Simulation summary

| crystal | space group | system | theory | remark | result | lab value |
|---|---|---|---|---|---|---|
| tetragonal NbO8VY2 | I-4 | - | PET-MAD-S 1.6 (machine-learned potential) | - | Debye temperature (elastic) 436.7 K | - |
| tetragonal As4SiSnZn2 | I-42m | pressure: 1 GPa | r2SCAN meta-GGA | - | lowest zone-centre optic mode frequency (negative when imaginary) 70.23 cm-1 | - |
| GeS2 | P41212 | - | PET-MAD-S 1.6 (machine-learned potential) | - | cell volume per atom 23.9 Å³/atom | GeS2 (I-42d): volume = 22.88 Å³/atom (diffraction) |
| monoclinic Bi2SSn2Te4 | Cm | - | DFT-LDA | - | enthalpy of formation -0.18 eV/atom | - |
| MgTaZn | P4/nmm | - | DFT (PBEsol) | - | calculated energy band gap 0.00 eV | - |
| trigonal Al2Ga3Sc | P-3m1 | - | MS2 | - | cell volume per atom 17.3 Å³/atom | - |
| monoclinic Cl2LaSe2 | C2/m | - | r2SCAN+D3(BJ) | - | average distance between La and its 8 nearest neighbours 3.007 Å | - |
| Ge3Si2C | P3m1 | +2.4% biaxial strain in the (11-20) plane | r2SCAN meta-GGA | - | ε⊥ (normal to the (11-20) plane) -1.188 % | - |
| orthorhombic AsCo4Eu2P3 | Amm2 | - | HSEsol | - | cell volume per atom 14.9 Å³/atom | - |
| orthorhombic Cl2SSeY2 | Pmm2 | - | rVV10 | - | Γ-point frequency of the computational cell's topmost phonon branch 268.1 cm-1; mixing energy relative to YSCl and YSeCl in the Pmmn structure 10.79 meV atom⁻¹ | - |
| rhombohedral AgNiSrZn | R3m | lattice parameters set to SrIrNiZn values | DFT (PBEsol) | - | ab-plane ρ × λ 12.87 10⁻¹⁶ Ω m²; out-of-plane (c-axis) ρλ product 44.94 10⁻¹⁶ Ω m² | - |
| CuV2O4 | Fd-3m | - | r2SCAN meta-GGA | not the ground state | mass density 5.284 g/cm^3; average nearest-neighbor distance 1.978 Å; a-axis lattice constant 8.324 Å; average nearest-neighbor distance at the 4-coordinate Cu site 1.975 Å | - |
| hexagonal AlC2Ta3 | P63/mmc | pressure: 16 GPa | DFT-LDA | - | electronic DOS in a window of about ±0.4 eV centered on the Fermi energy 0.163 states/eV per atom | - |
| orthorhombic BaBi2CaI2O4 | Amm2 | ε_biax = +1% in the (001) plane | r2SCAN meta-GGA | - | calculated minimum vertical band gap 3.621 eV | - |
| monoclinic HfPt2Se8Sn | P2/m | -1.2% uniaxial strain parallel to [100] | rVV10 | without LO-TO splitting | highest optical phonon frequency at Γ 223 cm-1 | - |
| wurtzite CdS | - | ε_biax = +4.5% in the (0001) plane | PBEsol+D3 | - | cell volume per atom 25.1 Å³/atom | unstrained CdS (P63mc): volume = 25.12 Å³/atom (diffraction) |
| Te2As2S | R-3m | at 4 GPa | rev-vdW-DF2 | - | lowest zone-centre optic mode frequency (negative when imaginary) 58.36 cm-1; mean phonon thermal conductivity κph at a temperature of 300 K 3.083 W m-1 K-1; phonon thermal conductivity κph in the plane normal to c at 300 K 3.673 W m-1 K-1; c-axis κ_lat at 300 K 1.904 W m-1 K-1; mean κ_lat of the monoisotopic crystal at T = 300 K 3.103 W m-1 K-1 | - |
| MgCu2SiS3Se | Cm | - | HISS+SOC | - | lowest zone-centre optic mode frequency (negative when imaginary) 80.95 cm-1 | - |
| tetragonal AcCuOTe | P4/nmm | ε_biax = +2% in the (001) plane | DFT (PBEsol) | - | cell volume per atom 21.1 Å³/atom | - |
| AuAg2Zn | I4/mmm | - | DFT (PBEsol) | without LO-TO splitting | highest optical phonon frequency at Γ 166 cm-1 | - |
| KCaP | P4/nmm | - | DFT-LDA | doubtful: it includes the strain energy of another functional's geometry | enthalpy of formation -0.68 eV/atom | - |
| Y2Se3 | C2/m | +3% biaxial strain in the (001) plane, other dimensions held | PET-OMat-S (machine-learned potential) | - | E(ε) − E(0) 15.34 meV atom⁻¹; average in-plane stress (tensile positive) 2.618 GPa | - |
| hexagonal C2InSiV4 | P-6m2 | - | DFT (PBEsol) | - | resistivity ρ at 300 K 26.1 μΩ cm | - |
| TiTa4NbC6 | P3m1 | - | rSCAN | - | enthalpy of formation -0.81 eV/atom | - |
| rhombohedral Cd6S5Se | R3m | - | r2SCAN+D3(BJ)-ATM | doubtful: it includes the strain energy of another functional's geometry | enthalpy of formation -0.83 eV/atom | - |
| chalcopyrite CuInS2 | I-42d | - | SOGGA | without LO-TO splitting | highest optical phonon frequency at Γ 324 cm-1 | highest zone-centre phonon = 328 cm⁻¹ (infrared spectroscopy) |
| hexagonal FeGe | - | uniaxial strain ∥ [1-100]: -3.6%, transverse dimensions constant | HSE06 hybrid DFT | - | magnetic moment 1.32 μ_B/atom | unstrained FeGe (B20, P213): saturation moment per atom = 0.5 μB (bulk, field-saturated helimagnet) |
| rhombohedral AlBiO6Zn2 | R3 | - | r2SCAN meta-GGA | - | enthalpy of formation -1.76 eV/atom | - |
| monoclinic Cu5W | C2/m | - | DFT (PBEsol) | - | electronic DOS in a window of about ±0.2 eV centered on the Fermi energy 0.700 states/eV per atom | - |
| AlRh2NiC | P4/mmm | - | MACE-MPA-0 (machine-learned potential) | - | elastic stiffness c44 53.30 GPa; isotropic Poisson ratio (VRH) 0.341; polycrystalline longitudinal elastic wave velocity vl 6.117 km s⁻¹; S-wave velocity of the polycrystalline material 3.002 km s⁻¹; Debye temperature (elastic) 437.0 K | - |
| YAl2 | P6/mmm | -2% biaxial strain in the (0001) plane | TPSS | - | cell volume per atom 20.4 Å³/atom | - |
| CaPt3Al2 | P6/mmm | - | MACE-MPA-0 (machine-learned potential) | - | elastic stiffness c44 55.85 GPa; Γ-point frequency of the computational cell's topmost phonon branch 345.6 cm-1; isotropic Poisson ratio (VRH) 0.285; polycrystalline longitudinal elastic wave velocity vl 4.461 km s⁻¹; S-wave velocity of the polycrystalline material 2.447 km s⁻¹; Debye temperature (elastic) 309.8 K | - |